Calculated properties

Calculations on the (11-20) surface of GaAlAs2 in P3m1 (8.1 Å film) with PBEsol yield an electron affinity χ of 3.7 eV.
With PBE+D3, we obtain for the (10-10) surface of wurtzite GaP in P63mc (6.6 Å film) (remark: doubtful: it includes the strain energy of another functional's geometry) a surface energy γ of 0.9 J m-2. Experiment gives GaP (zinc-blende, F-43m) a surface energy of 1.9 J/m² ((110) face).
Calculations on a 2D form of InTe in P-6m2 (number of layers: 2) with PBE+D3(BJ) (remark: doubtful) yield an ionization potential (IP) of 5.0 eV.
Calculations on a (10-10)-oriented surface of Al<sub>2</sub>NP in R-3m (5.5 Å thick layer) with PBE (remark: doubtful: the k-mesh, or the interpolation on it, may be too coarse) yield an electronic density of states near the Fermi level (within about 0.2 eV) of 0.260 states/eV per atom.
With PET-OMat-S (machine-learned potential), we obtain for Si<sub>3</sub>Ge<sub>5</sub> in P-43m a modulus of rigidity (Hill average) of 50.65 GPa, a Hill Young's modulus E<sub>H</sub> of 122.0 GPa, a C11 of 118.5 GPa, a C12 of 43.85 GPa, a C44 of 62.14 GPa and a Poisson's ratio (Hill) of 0.204.
Calculations on CdCl2-type CoCl<sub>2</sub> with r2SCAN+rVV10 yield a calculated band gap of 1.5 eV. As measured, it has an optical gap of 3.35 eV (single crystal, charge-transfer absorption edge).
Calculations on a 2D form of Ga<sub>2</sub>SeS in R3m (number of layers: 3) with LDA yield a calculated band gap of 1.2 eV.
With PBE, we obtain for a (1 0 0)-oriented surface of rutile VO<sub>2</sub> in P4<sub>2</sub>/mnm (6.9 Å thick layer) an electronic density of states near the Fermi level (within about 0.2 eV) of 0.412 states/eV per atom, a spin polarization near E<sub>F</sub> of 95.66 % and a largest single-site spin moment (m<sub>max</sub>) of 1.486 Bohr magnetons.